First-principles data

[sX-LDA] SrHOCl (P63mc), (11-20) plane strained biaxially by +2.25%: calculated min. direct gap = 5.844 eV
[HSE06] Zn4SeTe2S (Cm): minimum first-shell coordination distance d_min of Zn = 2.363 angstrom, longest Zn–neighbour distance in the first coordination sphere = 2.661 angstrom
[PBEsol] Mg2YTaO6 (R3): formation energy = -3.10 eV per atom
[HSE06] Bi3O4Br (P4/mmm): V/N = 18.1 Å3/atom; vs experiment: Bi3O4Br (Pnna): volume 19.23 Å³/atom (diffraction)